First-principles data

SnC (P6_3mc, #186) (+3% uniaxial strain along [1-100], other dimensions held) was studied in PBEsol, where its mean distance to the nearest neighbour equals 2.191 Å, its shortest distance from Sn to its first shell of neighbours equals 2.188 Å and its longest distance from Sn to its first shell of neighbours equals 2.212 Å.
Within PBE, WTeO6 (P4mm, #99) is found to have a density of 6.048 g/cm³, a mean distance to the nearest neighbour of 1.881 Å, a lattice constant a of 5.388 Å, a lattice constant c of 3.854 Å and a mean distance from the Te site to its 3 nearest neighbours of 1.909 Å.
IrCu2 (P-3m1, #164) was studied in vdW-DF-cx (remark: doubtful), where its mean Fermi velocity equals 4.057 10⁵ m/s.
Within MACE-MPA-0 (machine-learned potential), TiGeSiO6 (P2, #3) (-3.6% uniaxial strain along [001]) is found to have an energy relative to the unstrained cell of 4.629 meV/atom and a uniaxial stress, positive in tension of -2.384 GPa.
Within PBE, CuPt-ordered GaAlAs2 is found to have a lattice constant a of 4.061 Å, a lattice constant c of 19.89 Å, a density of 4.325 g/cm³ and a mean distance to the nearest neighbour of 2.484 Å.
Within r²SCAN, WC-type MoN (-3% biaxial strain in the (10-10) plane) is found to have a lowest optical phonon at the zone centre (negative if imaginary) of 524.4 cm⁻¹.
Within PBEsol, CrReS6 (P4/m, #83) is found to have a density of states within about 0.2 eV of the Fermi level of 0.449 states/eV per atom.
LiNb2O5 (Cmmm, #65) (+1.5% uniaxial strain along [010]) was studied in PBEsol, where its volume equals 12.2 Å³ per atom.
Within LAK, ZrP2S6 (Fdd2, #43) (remark: doubtful: it includes the strain energy of another functional's geometry) is found to have an energy of formation of -0.86 eV per atom.
In the lab, In3PAs2 (alloy, F-43m) shows a band gap of 0.7 eV (0 K, transmission edge and photoluminescence). Within r2SCAN+rVV10, In3PAs2 (I-4m2, #119) is found to have a computed smallest direct gap of 0.406 eV.
Within PET-OMat-S (machine-learned potential), AlGa2PAs2 (Imm2, #44) is found to have a shear modulus (Hill average) of 41.28 GPa, a Young's modulus (Hill average) of 102.7 GPa, a Poisson's ratio (Hill average) of 0.244, a Vickers hardness (empirical estimate) of 6.234 GPa, a longitudinal speed of sound in a polycrystal of 5.365 km/s and a transverse speed of sound in a polycrystal of 3.123 km/s.
Within MACE-MPA-0 (machine-learned potential), Ti5Ga4 (P6_3/mcm, #193) (+3% uniaxial strain along [0001], other dimensions held) is found to have an energy relative to the unstrained cell of 9.105 meV/atom and a uniaxial stress, positive in tension of 5.842 GPa.
Within revPBE, HfSeTe (P-6m2, #187) (on the lattice of MoSeTe) is found to have a density of states within about 0.2 eV of the Fermi level of 0.706 states/eV per atom.
Within PBEsol, CdI2-type NiTe2 is found to have a density of states within about 0.2 eV of the Fermi level of 0.531 states/eV per atom, a mean Fermi velocity of 6.008 10⁵ m/s, a Drude plasma energy (mean over directions) of 5.380 eV, a Drude plasma energy (in the basal plane) of 5.462 eV, a Drude plasma energy (along c) of 5.213 eV and a resistivity times mean free path, ρλ (mean over directions) of 12.56 10⁻¹⁶ Ω m².
Within PBE, VMoTe4 (P2/m) (remark: doubtful) is found to have a computed band gap of 0.00 eV.
Within PBE, Pt3Ni3Al2 (Pmmm, #47) (+1.6% biaxial strain in the (001) plane) is found to have a net moment of 0.17 μB per atom.